crystal & symmetry & case & method & remark & result & measured \\
\hline
(100)-oriented InGaAl₂P₄ surface & I4̄2m & slab thickness = 13.9 Å & r²SCAN+rVV10 & - & valence band maximum below the vacuum level 5.62 eV & - \\
ZrTaSe₄ & P3̄m1 & Bi_Se (next to 3 Ta), substituted fraction x = 1/16 & vdW-DF3-opt1 & doubtful & substitution energy 1.76 eV & - \\
ZnCdHg₂Te₄ & Cm & - & Stillinger-Weber (force field) & - & V/N 32.3 Å^3/atom & - \\
BaCuBi & I41md & (110) surface, 10.0 Å film & MACE-MPA-0 (machine-learned potential) & - & surface energy σ 0.45 J/m² & - \\
(112̄0)-oriented LiVSe₂ surface & R3m & slab thickness = 13.4 Å & LDA & doubtful: it includes the strain energy of another functional's geometry & surface energy σ 1.08 J/m² & - \\
Cd₃Zn₃Te₄Se₂ & Cm & - & GGA-PBEsol & - & formation energy from the elements -0.43 eV atom⁻¹ & - \\
trirutile MgBi₂O₆ & - & As_Bi, As doping level: 6.25% & HSE06 & - & calculated widest DOS gap near the Fermi level E_F 1.187 eV; calculated HOMO-LUMO gap 1.187 eV & MgBi2O6 (P42/mnm): optical gap = 1.8 eV (at an unstated temperature, on a degenerate n-type polycrystal) \\
(110)-oriented Ca₂LaNi surface & P4mm & slab thickness = 10.0 Å & HSEsol & - & calculated E_gap 0.00 eV & - \\